HSE06 run on NbCu (space group P2/m) finished: average volume per atom = 14.9 Å³/atom
HSE06 run on ordered BaPdTe₀.₇₅Se₀.₂₅ (space group Imm2), (010)-plane biaxial strain: +2% finished: average volume per atom = 29.1 Å³/atom
r2SCAN run on Sc₂AuIn (space group P4/mmm), under 0.5 GPa pressure finished: average volume per atom = 20.8 Å³/atom
SCAN+rVV10 run on rhombohedral double perovskite Ba₂BiSbO₆ finished: average volume per atom = 15.6 Å³/atom; vs expt.: volume = 15.66 Å³/atom (diffraction)
MACE-MPA-0 (machine-learned potential) run on Hf₃Pd₂Zn (space group P4mm) finished: average volume per atom = 18.3 Å³/atom
optB88-vdW run on TiPt2S3Se3 (space group P3m1), -4.5% biaxial strain in the (0001) plane finished: average volume per atom = 20.6 Å³/atom
r2SCAN run on ordered GaP₀.₈Sb₀.₂ (space group Imm2), (100)-plane biaxial strain: +0.5% finished: average volume per atom = 21.9 Å³/atom
HSE06 run on ordered YTiSi₀.₅Ge₀.₅ (space group Imma) finished: average volume per atom = 20.7 Å³/atom
PBEsol run on Ga4NP2As (space group Pm) finished: average volume per atom = 18.2 Å³/atom
LDA run on WAu₃ (space group P6₃/mmc) finished: average volume per atom = 16.3 Å³/atom
r2SCAN run on CsCuPo (space group P4/nmm) finished: average volume per atom = 34.7 Å³/atom
HSE06+D3(BJ) run on As₂Te₅ (space group C2/m) finished: average volume per atom = 28.5 Å³/atom